RhIr3 (010) in C2/m, 6.8 Å film
functional: r²SCAN
work function: 4.67 eV

NbAs2 (niobium diarsenide) in C2/m
functional: PET-MAD-S 1.6 (machine-learned potential)
atomic volume: 18.4 Å³/atom
experimental value: volume 18.01 Å³/atom (295 K, diffraction)

L10-ordered GaMn (110), 15.1 Å film
functional: GGA-PBE
magnetic moment: 1.29 μB per atom

Ge7Si9 in Pm, Al-on-Si substitution (AlSi) (site 5 of 9), 1 in 18
functional: PET-OMat-S (machine-learned potential)
substitutional energy: 0.43 eV

K3CsF4 in Pm-3m
functional: r²SCAN
formation energy referenced to the Fm-3m phases of CsF and KF: 57.77 meV/atom

ZnHg3MgTe5 (100) in Imm2, 9.1 Å film
functional: GGA-PBEsol
calculated minimum direct band gap: 0.990 eV

SnVSe4 in P2/m, free-standing 2D crystal, 2 layers
functional: r²SCAN+D3(BJ)
avg. NN distance r_NN: 2.553 Å
vertical distance between the top and bottom atoms: 9.141 Å
mean layer spacing: 6.027 Å

SnHfSr2O6 in I4/m
functional: HSE
calculated electronic band gap: 6.29 eV

fergusonite lanthanum niobate (010) in C2/c, 17.1 Å film
functional: GGA-PBEsol
electron affinity: 3.37 eV

Mg4SeSTe2 in Pm
functional: PET-MAD-S 1.6 (machine-learned potential)
atomic volume: 28.7 Å³/atom

MgO2 in Pa-3, neutral Mg vacancy, 24-atom cell
functional: GGA-PBEsol
calculated largest eigenvalue gap in the neighborhood of the Fermi level: 3.341 eV
calculated E_gap (HOMO-LUMO): 0.000 eV
experimental value: MgO2 (Pa-3): optical gap 4.41 eV (nanostructure, UV-Vis absorption)

R8 silicon, neutral Si interstitial (Si_i), 32-atom cell, from the pure elements
functional: DFT-LDA
remark: doubtful: it includes the strain energy of another functional's geometry
formation enthalpy: 2.26 eV

ZnMg3Ge2Si2N8 in P1
functional: GGA-PBE
electron effective mass: 0.28 m_e

SnPb2Se3 (100) in Immm, 6.4 Å film
functional: r²SCAN
remark: doubtful
work function: 4.28 eV

rhombohedral Bi2Se3 in R-3m, sheet, 3 layers
functional: PBE+D3(BJ)
IP: 5.50 eV

Nb2Hf in P-3m1
functional: PET-OMAD-S (machine-learned potential)
remark: without LO-TO splitting
ω_max(Γ): 179 cm^-1

Pb3SSeTe (11-20) in P3m1, 4.4 Å film
functional: HSE
IP: 5.27 eV

WC-type vanadium nitride (11-20), 6.8 Å film
functional: SevenNet-l3i5 (machine-learned potential)
surface energy per unit area: 2.97 J/m²

In3La (111) in Pm-3m, 8.2 Å film
functional: GGA-PBE
remark: doubtful: it includes the strain energy of another functional's geometry
surface energy per unit area: 0.73 J/m²

HfSSe in P3m1, free-standing 2D crystal, 2 layers
functional: PET-OMAD-S+D3(BJ) (machine-learned potential)
cleavage energy E_cl: 0.71 J/m²

NbSe2 in R-3m, sheet, 1 layer
functional: PBE+D3(BJ)
avg. NN distance r_NN: 2.599 Å
vertical distance between the top and bottom atoms: 3.369 Å
lattice parameter a: 3.428 Å

SnHfSi2O8 in P1
functional: GGA-PBE
crystallographic density D_x: 3.333 g/cc
avg. NN distance r_NN: 1.734 Å
lattice parameter a: 5.322 Å
cell parameter along the b axis: 5.710 Å
c: 7.893 Å
average distance d_avg from Si to the 4 nearest atoms: 1.631 Å

AuIn2Sn2 in C2/m, (001) surface, 6.4 Å film
functional: GGA-PBE
remark: doubtful
average DOS within approximately ±0.2 eV of the Fermi level: 0.442 states/eV per atom

stishovite (silica), (001) surface, 6.7 Å film
functional: CHGNet 0.3.0 (machine-learned potential)
surface energy per unit area: 2.18 J/m²
experimental value: SiO2 (amorphous): mean surface energy 0.259 J/m² (296 K, surface in air, HF solution calorimetry)